(010) Ti3CoPd2Ge3 surface (#38), t_film = 11.5 Å / PBE / computed VBM–CBM gap 0.00 eV
Au3CuIn2, (110) slab, approximately 8 Å thick, with Ga on the outermost In sites / r²SCAN+SOC / computed VBM–CBM gap 0.00 eV
(110) TiS2 surface (#122), t_film = 5.7 Å / HSE06 (remark: doubtful: the cells may differ in a second way, such as a distortion that only some of them made, so their differences needn't come from the stated change) / computed VBM–CBM gap 1.78 eV; vs measured: bulk TiS2 (1T, P-3m1): band gap = 0.17 eV
(110) CsRbFCl surface (#99), t_film = 9.5 Å / PBE / computed VBM–CBM gap 4.48 eV
(100) MoCo2B4 surface (#71), t_film = 7.6 Å / PBE / computed VBM–CBM gap 0.00 eV
Cd2ZnCl6 (#12) / HSE06@PBE / computed VBM–CBM gap 4.92 eV
WP, (11-20) slab, approximately 10 Å thick, with Sb on the outermost P sites / optB88-vdW / computed VBM–CBM gap 0.00 eV
anatase HfO2 / PBE0@PBE / computed VBM–CBM gap 7.02 eV; vs measured: HfO2 (phase not stated): band gap = 5.5 eV
Co2Al5 (#12) / LDA / computed VBM–CBM gap 0.00 eV
alpha-GeTe (#160) / RPBE / computed VBM–CBM gap 0.69 eV; vs measured: optical gap = 0.5 eV
(001) SiGe surface (#15), H-terminated 9.6 Å slab / r²SCAN+rVV10 / computed VBM–CBM gap 0.66 eV; vs measured: Si0.5Ge0.5 (alloy, amorphous): optical gap = 1.43 eV (film, hydrogenated a-Si,Ge:H, about 50 at.% Ge, magnetron sputtered, Tauc plot)
Ga5AlSb2As4 (#1) / r2SCAN / computed VBM–CBM gap 0.79 eV
SnSiGe2O8 (#5) / HSE06@PBE / computed VBM–CBM gap 4.86 eV
Ru, (0001) slab, film thickness ~8 Å / PBEsol / computed VBM–CBM gap 0.00 eV
α-SnSe (Pnma), sheet, 3 layers / HSE06@PBE / computed VBM–CBM gap 1.22 eV; vs measured: SnSe (alpha phase, Pnma): band gap = 1.4 eV (few layers, film, 6 layers, 4.2 K, scanning tunneling spectroscopy)
beta-PbO (Pbcm), sheet, 1 layer / LDA / computed VBM–CBM gap 2.59 eV; vs measured: bulk PbO (Pbcm): band gap = 2.7 eV (at an unstated temperature)
(100) polar orthorhombic ZrO2 surface, t_film = 13.1 Å / PBEsol / computed VBM–CBM gap 3.58 eV; vs measured: bulk ZrO2 (P21/c): band gap = 5.5 eV
C14 Be2Fe (P63/mmc), (10-10) surface, 7.2 Å film / PBEsol / computed VBM–CBM gap 0.00 eV; vs measured: bulk Be2Fe (P63/mmc): band gap = 0 eV (a metal, no gap)
(110) zinc-blende GaAs surface (#216), t_film = 12.2 Å / HSE06@PBE / computed VBM–CBM gap 1.41 eV; vs measured: bulk GaAs (F-43m): band gap = 1.43 eV (bulk)
K2Au2GeSe4 (Fddd), (001) surface, 11.8 Å film / HSE06@PBE / computed VBM–CBM gap 2.33 eV
(11-20) ZrWTi2C4 surface (#166), t_film = 6.2 Å / PBEsol / computed VBM–CBM gap 0.00 eV
CaF2 (Fm-3m), (111) surface, 15.6 Å film / r2SCAN / computed VBM–CBM gap 7.66 eV; vs measured: bulk CaF2 (Fm-3m): band gap = 12.0 eV
MnVO4 (#63) / LDA / computed VBM–CBM gap 0.00 eV
TaPtS3Te, sheet / LDA / computed VBM–CBM gap 0.00 eV
Fe2Si (I4/mmm), (001) surface, 17.6 Å film / PBEsol / computed VBM–CBM gap 0.00 eV
rock-salt VC (Fm-3m), (001) surface, 8.3 Å film / PBEsol / computed VBM–CBM gap 0.00 eV; vs measured: bulk VC (NaCl type, Fm-3m): band gap = 0 eV (a metal, no gap)
pyrite IrSe2 / HSE03 / computed VBM–CBM gap 0.00 eV; vs measured: IrSe2 (Pnma): optical gap = 1.0 eV (300 K, direct, approximate)
GeSi3 (C2/m), (001) surface, 20.0 Å film, hydrogen-capped / HSE06@PBE / computed VBM–CBM gap 1.39 eV
InSb (#59) / WC / computed VBM–CBM gap 0.00 eV; vs measured: InSb (F-43m): band gap = 0.17 eV (298 K)
marcasite-type RuSb2 (Pnnm), (010) surface, 16.7 Å film / LDA / computed VBM–CBM gap 0.00 eV; vs measured: bulk RuSb2 (orthorhombic marcasite-type, Pnnm): band gap = 0.29 eV (single crystal, electrical resistivity)
AlOCl (#59), 2D sheet, 3L / r²SCAN+D3(BJ) / computed VBM–CBM gap 6.85 eV
strontiofluorite (SrF2), (110) surface, t_film = 10.2 Å / HSE06@PBE / computed VBM–CBM gap 7.47 eV